HSE run on F2 Li1 Mn3 S4 (P3̄m1), +2% [112̄0] uniaxial strain, lateral dimensions fixed finished: magnetization M = 1.2 μB/atom
GGA-PBEsol run on Ag2HgSiS4 (I-42m) finished: atomic volume = 22 A^3/atom
HSE run on SnCl2 (C2/m), +1.2% biaxial strain in the (100) plane finished: theoretical bandgap = 2.7 eV; vs expt.: unstrained SnCl2 (Pnma): band gap = 3.9 eV (300 K, diffuse reflectance)
GGA-PBEsol run on scheelite-type SrMoO₄, +3% biaxial strain parallel to (100) (remark: without LO-TO splitting) finished: highest Γ-point phonon frequency = 883 cm⁻¹; vs expt.: unstrained SrMoO4 (I41/a): highest zone-centre phonon = 887 cm⁻¹ (powder, Raman)
GGA-PBEsol run on Ag1 Au4 Ti1 (C2/m), lattice parameters set to HfAu₄Ag values finished: theoretical bandgap = 0.0 eV
mBEEF run on Be1 Ca7 (P6̄m2) (remark: doubtful: it includes the strain energy of another functional's geometry) finished: E_f = 0.3 eV atom⁻¹
HSE06+D3(BJ) run on ordered Sr₀.₅Ca₁.₅P (R3̄m) finished: theoretical bandgap = 0.0 eV
r²SCAN run on As2 Ru3 (P3̄m1) finished: E_f = -0.1 eV atom⁻¹
GGA-PBEsol run on Br2 I4 In1 Rb2 Sc1 (P1̄) (remark: doubtful) finished: conduction-band effective mass = 0.93 m0
HISS run on Fe2 O1 S3 Zn2 (C222) finished: maximum site-projected spin moment = 3.547 μ_B
DD-RSH-CAM run on SrZn2F6 (P-31m), -1% uniaxial strain along [1-100] finished: theoretical smallest direct gap = 11.92 eV
GGA-PBEsol run on Ti3Cu (Fm-3m) (remark: without LO-TO splitting) finished: highest Γ-point phonon frequency = 207 cm⁻¹